B1WC run on Cd2SnO4 in Pbam, +3.6% shear strain between [001] and [010] finished: computed electronic band gap = 1.88 eV
DD-RSH-CAM run on K₂FrF₃ in P3̄m1, trigonal, ε_[0001] = +1.2%, uniaxial (remark: doubtful: the differences between the cells may be largely numerical noise or rounding) finished: computed electronic band gap = 10.85 eV
HSE06 hybrid DFT run on Sn₂SeS₃ in R3̄m, rhombohedral finished: computed electronic band gap = 1.65 eV
HSE06 hybrid DFT run on GaCd₃In₂Zn₂Sr₂ in C2, monoclinic finished: computed electronic band gap = 0.00 eV
DD-RSH-CAM run on ZnMg₃O₄ in P4/nmm, tetragonal, -2.25% biaxial strain parallel to (001) finished: computed electronic band gap = 6.43 eV
PBEsol+SOC run on NaCaLuH6 in P-6 finished: computed electronic band gap = 2.95 eV
r2SCAN meta-GGA run on PdFe₄Ti in F4̄3m, cubic, lattice fixed to that of ZrFe₄Pd (remark: doubtful) finished: computed electronic band gap = 0.00 eV
r2SCAN meta-GGA run on Li₂O in P4₂/mnm, tetragonal, +1% biaxial strain parallel to (001) finished: computed electronic band gap = 4.12 eV; vs experiment: unstrained Li2O (Fm-3m): optical gap 6.6 eV (optical absorption)